* RbGeBrF<sub>2</sub> (space group P2<sub>1</sub>/m, no. 11): r2SCAN+rVV10 cell volume per atom 24.9 Å³/atom
* Y<sub>2</sub>Co(SO<sub>4</sub>)<sub>2</sub>(TeO<sub>3</sub>)<sub>2</sub> (space group P-1, no. 2): r2SCAN+U cell volume per atom 14.4 Å³/atom
* LaFeTh<sub>2</sub>N<sub>5</sub> (space group I4/mcm, no. 140): r2SCAN meta-GGA cell volume per atom 14.6 Å³/atom
* Zr2Pt5Si3 (space group Cmc21): r2SCAN meta-GGA cell volume per atom 15.9 Å³/atom
* Sc<sub>3</sub>InSe (space group P2<sub>1</sub>/m, no. 11): r2SCAN meta-GGA cell volume per atom 22.2 Å³/atom
* NaAg2AsS4 (space group I-42m): r2SCAN meta-GGA cell volume per atom 23.6 Å³/atom
* C<sub>6</sub>H<sub>8</sub>N<sub>4</sub>O<sub>6</sub>S<sub>2</sub> (space group C2/c, no. 15): r2SCAN+rVV10 cell volume per atom 9.7 Å³/atom; vs expt.: volume 10.16 Å³/atom (293 K, diffraction)
* La<sub>4</sub>MgGa (space group Pm, no. 6): r2SCAN meta-GGA cell volume per atom 30.3 Å³/atom